1. ZrTaSi$_{2}$ (Pmmm), pressure: 16 GPa: GGA-PBE volume 15.4 Å³/atom
2. In$_{3}$TlSb$_{2}$Bi$_{2}$ (Cm): GGA-PBEsol volume 36.8 Å³/atom
3. Ge$_{2}$Y$_{2}$Te$_{5}$ (P$\bar{3}$m1), ε$_{biax}$ = -0.75% in the (0001) plane: rVV10 volume 31.9 Å³/atom
4. AlPS$_{2}$Te$_{2}$ (C2): PBE+D3 volume 30.3 Å³/atom
5. InBN2 (R3m): GGA-PBE volume 10.8 Å³/atom
6. palladium: TPSS volume 14.9 Å³/atom; vs experiment: volume = 14.75 Å³/atom (diffraction)
7. titanium tetrachloride (P2/c): optB88-vdW volume 24.6 Å³/atom; vs experiment: TiCl4 (P21/c): volume = 29.62 Å³/atom (150 K, diffraction)
8. LaVO3 (R-3c): MACE-MPA-0 (machine-learned potential) volume 12.5 Å³/atom; vs experiment: LaVO3 (Pnma): volume = 12.08 Å³/atom (diffraction)
9. BaPbFe$_{4}$O$_{8}$ (Imm2): PBE+U volume 15.7 Å³/atom
10. zirconium titanate (Cmmm), ε$_{biax}$ = +0.5% in the (001) plane: GGA-PBEsol volume 11.6 Å³/atom
11. zinc-blende GaSb (F-43m): GGA-PBE volume 30.0 Å³/atom
12. La2Ti2O7 (Cmc21): GGA-PBEsol volume 12.4 Å³/atom; vs experiment: La2Ti2O7 (P21): volume = 12.65 Å³/atom (diffraction)